With r2SCAN, we obtain for HfIn₄Sc₃ (space group I4/mmm) a formation energy of -0.45 eV atom⁻¹.

Calculations on BaSrPb4Te6 (space group C2/m) with HSE06 yield a formation energy of -0.96 eV atom⁻¹.

With r2SCAN, we obtain for RbKTl2Cl4 (space group P2/m) a formation energy of -1.70 eV atom⁻¹.

Calculations on ordered Mg₀.₅Cd₀.₅Te₀.₅S₀.₅ (space group Pm) with r2SCAN+D3(BJ) yield a formation energy of -0.91 eV atom⁻¹.

Calculations on gamma-TiAl (space group P4/mmm) with r2SCAN yield a formation energy of -0.45 eV atom⁻¹. In experiments on it, the formation enthalpy is -72.7 kJ/mol, or -0.377 eV per atom.

Calculations on Hf₂Rh₃Y (space group P4/mmm) with PBEsol yield a formation energy of -0.84 eV atom⁻¹.

With MACE-MPA-0 (machine-learned potential), we obtain for ordered NaGa₀.₅Al₀.₅O₂ (space group I4̄) a formation energy of -2.35 eV atom⁻¹.

With PBEsol, we obtain for AlCuPt₂ (space group P4/mmm) a formation energy of -0.71 eV atom⁻¹.

Calculations on Al₃As₂P (space group Imm2) with LDA yield a formation energy of -0.52 eV atom⁻¹.

With LDA, we obtain for Cl₃H₃S₃TiZr₂ (space group Cm) a formation energy of -1.49 eV atom⁻¹.

With r2SCAN+D3(BJ), we obtain for SnTeSe4 (space group C2/m) a formation energy of -0.21 eV atom⁻¹.

With rVV10, we obtain for NbS₈SnTa₂ (space group Pmm2) a formation energy of -0.86 eV atom⁻¹.

With PBEsol, we obtain for BaCaNiO₆Sb (space group F4̄3m) a formation energy of -1.89 eV atom⁻¹.

Calculations on As₅BGa₂In₂ (space group I4̄m2) with r2SCAN yield a formation energy of -0.18 eV atom⁻¹.

Calculations on B₃N₅Sc₂ (space group Imm2) with vdW-DF-cx (remark: doubtful: it includes the strain energy of another functional's geometry) yield a formation energy of -1.46 eV atom⁻¹.

Calculations on ordered Mg₁.₅Zn₀.₅SiO₄ (space group P3̄m1) with rev-vdW-DF2 yield a formation energy of -2.74 eV atom⁻¹.

Calculations on CaIrSn (space group P4/nmm) with optB86b-vdW (remark: doubtful: it includes the strain energy of another functional's geometry) yield a formation energy of -0.58 eV atom⁻¹.

With r2SCAN, we obtain for MgS₂TeZn₂ (space group Imm2) a formation energy of -0.97 eV atom⁻¹.

With r2SCAN, we obtain for AlCuIrNb (space group F4̄3m) a formation energy of -0.55 eV atom⁻¹.

With r2SCAN-L, we obtain for AgMg₄Pt₃Sb₄ (space group P4̄3m) a formation energy of -0.59 eV atom⁻¹.

Calculations on BaMn₂O₈Sr₂ (space group R3m) with HSE06 yield a formation energy of -2.18 eV atom⁻¹.

With LDA, we obtain for SSe₂Y₂ (space group C2/m) a formation energy of -2.05 eV atom⁻¹.

Calculations on SScSeY (space group Cm) with r2SCAN+rVV10 yield a formation energy of -2.13 eV atom⁻¹.

Calculations on InTiZr (space group I4mm) with N12 yield a formation energy of -0.19 eV atom⁻¹.